Simulation summary

formula & space group & case & method & remark & result & measured \\
\hline
SrH2S2 & - & sheet & DFT-LDA & - & formation energy per atom -0.99 eV atom⁻¹ & - \\
rhombohedral Li2Lu2Pd2SiGe & R3m & (1,1) superlattice & GGA-PBEsol & doubtful & directionally averaged hole effective mass (harmonic mean) 0.242 mₑ & - \\
trigonal Zr6CN & P312 & - & r²SCAN & - & formation energy per atom -0.78 eV atom⁻¹ & - \\
tetragonal Cd4SSeTe2 & I-4 & - & TM & doubtful: it includes the strain energy of another functional's geometry & formation energy per atom -0.43 eV atom⁻¹ & - \\
orthorhombic Ca2Pd2In & Immm & - & GGA-PBEsol & - & DOS near EF (about ±0.4 eV) 0.531 states/eV per atom & - \\
tetragonal SrMgSb & I4/mmm & - & PET-OMat-S (machine-learned potential) & - & formation energy per atom -0.72 eV atom⁻¹ & - \\
monoclinic In2Ga2P2AsSb & C2 & (1,1) superlattice & DFT-LDA & doubtful: it includes the strain energy of another functional's geometry & formation energy per atom -0.20 eV atom⁻¹ & - \\
monoclinic K2BiSbS2Te2 & Pm & (1,1) superlattice & r²SCAN & - & effective mass of electrons 0.21 mₑ & - \\
Li4SiGeTe6 & Pmm2 & 2 + 2 superlattice & GGA-PBEsol & - & volume 29.2 Å³ per atom & - \\
rhombohedral NbSe2H & R3m & - & SevenNet-0+D3(BJ) (machine-learned potential) & - & formation energy per atom -0.71 eV atom⁻¹ & - \\
Zn2SeS & P4/mmm & 1 + 1 superlattice & GGA-PBEsol & - & DOS near EF (about ±0.4 eV) 0.299 states/eV per atom & - \\
tetragonal TaSi2 & I4/mmm & - & GGA-PBEsol & - & volume 14.4 Å³ per atom & TaSi2 (P6422): volume = 14.47 Å³/atom (diffraction) \\
UAuSn & P63/mmc & - & GGA-PBEsol & - & total magnetic moment per atom 0.89 Bohr magnetons per atom & - \\
monoclinic TiIrRh & P2/m & (1,1) superlattice & HSE & - & volume 14.2 Å³ per atom & - \\
MgAgAs & P4/nmm & - & r²SCAN & - & D_calc 6.044 g/cm³; mean nearest-neighbour (NN) spacing 2.713 Å; cell parameter a 4.054 Å; unit cell dimension c 6.923 Å; average distance from As to its 9 nearest neighbors 2.828 Å & - \\
orthorhombic MgFePt2 & Pmmm & - & PET-OMat-S (machine-learned potential) & - & formation energy per atom -0.50 eV atom⁻¹ & - \\
Ti2AgAu & P2/m & 2 + 2 superlattice & MACE-MPA-0 (machine-learned potential) & - & volume 17.1 Å³ per atom & - \\
trigonal InAl2NP2 & P3m1 & - & revTPSS & - & onset energy of strong light absorption (abs. coeff. 10/μm) 2.534 eV; reflectance at 589 nm 27.28 %; n at 589 nm 3.155; extinction coefficient κ (λ = 589 nm) 0.300; n at 193 nm 1.971; extinction coefficient κ (λ = 193 nm) 2.426 & - \\
Al2SbAs & P-421m & 2 + 2 superlattice & HSE & - & onset energy of strong light absorption (abs. coeff. 10/μm) 2.978 eV; reflectance at 589 nm 28.25 %; n at 589 nm 3.269; extinction coefficient κ (λ = 589 nm) 0.010; n at 193 nm 1.441; extinction coefficient κ (λ = 193 nm) 2.719 & - \\
orthorhombic Ni2N & Pnnm & - & r²SCAN & doubtful: it includes the strain energy of another functional's geometry & formation energy per atom 0.17 eV atom⁻¹ & - \\
tetragonal SnGeSi2C2 & I-4m2 & (1,1) superlattice & vdW-DF2 & - & formation energy per atom 0.48 eV atom⁻¹ & - \\
CsRbMgCdSb2 & Pmm2 & 1 + 1 superlattice & GGA-PBEsol & - & K0 20 GPa & - \\
orthorhombic Fe3Pt & Pmmn & - & PET-OMat-S (machine-learned potential) & - & formation energy per atom -0.05 eV atom⁻¹ & - \\
Ta4CoNi & Cmmm & 2 + 2 superlattice & GGA-PBEsol & - & volume 15.1 Å³ per atom & - \\